At the r²SCAN+rVV10 level, Cs2Sr9Te9 (I4/mmm) shows a calculated density of 4.24 g cm⁻³, a signed distance to the hull of all other phases (positive above) of 34 meV per atom, a cohesive energy of 3.88 eV atom⁻¹ and a DOS at the Fermi level of 0.24 per eV per atom.
At the PBE0 level, Na2LiRhH4 (I4/mmm, no. 139) shows a calculated Eg^dir of 1.40 eV and a calculated density of 3.06 g cm⁻³.
At the HSE level, LaBi2O4Br (P4/mmm) shows a calculated band gap of 2.08 eV.
At the r²SCAN+U level, magnesium fluoride (R-3, no. 148) shows a V/N of 17.6 Å³/atom. As measured, MgF2 (P42/mnm) has a volume of 10.88 Å³/atom (diffraction).
According to r²SCAN+U, NaWF6 (C2/m, no. 12) has a calculated density of 3.99 g cm⁻³ and a signed distance to the hull of all other phases (positive above) of -33 meV per atom.
At the r²SCAN level, HoOsGa3 (Pm-3m) (remark: 4f moments left out) shows a magnetization M of 0.00 μ_B/atom.
According to r²SCAN+U, RbMnFeF6 (F-43m, no. 216) has a calculated density of 3.83 g cm⁻³ and a signed distance to the hull of all other phases (positive above) of 1 meV per atom.
According to GGA-PBEsol, Na2AcCmPo4 (I-4m2, no. 119) has an energy to promote an f electron to empty band states (Hubbard-I limit) of 5.2 eV.
At the DD-r²SCANH with spin-orbit coupling level, dithallium tritelluride (C2/c, no. 15) shows a calculated band gap of 0.69 eV. Experimentally, it has a band gap of 0.7 eV (single crystal, conductivity and Hall effect).
According to r²SCAN, Y2Pt3Zn14 (R-3m) has a formation enthalpy of -0.49 eV atom⁻¹.
At the r²SCAN level, LiFeF3 (P1, no. 1) shows a formation enthalpy of -2.65 eV atom⁻¹.
According to HSE, B-tantala has a calculated band gap of 4.73 eV. Experimentally, Ta2O5 (phase not stated) has a band gap of 3.9 eV.
According to HSE, Rb2BaHfSi2O8 (P-3m1, no. 164) has a calculated Eg^dir of 6.06 eV, a calculated density of 5.34 g cm⁻³ and a signed distance to the hull of all other phases (positive above) of 64 meV per atom.
According to r²SCAN, Ta4MnFe3 (P4/mmm, no. 123) has a max. atomic moment of 1.59 μ_B, a spontaneous magnetization of 0.30 T, an absolute DOS spin polarization at EF of 64 % and an energy advantage of parallel spin alignment over the best alternative arrangement of 10 meV per magnetic atom.
According to r²SCAN+U, rhombohedral bismuth ferrite has a compression modulus of 112 GPa. As measured, it has a bulk modulus of 100 GPa (powder, synchrotron XRD in a diamond anvil cell at room temperature).
According to HSE, SbAsO3 (P21/c, no. 14) has a calculated band gap of 4.62 eV.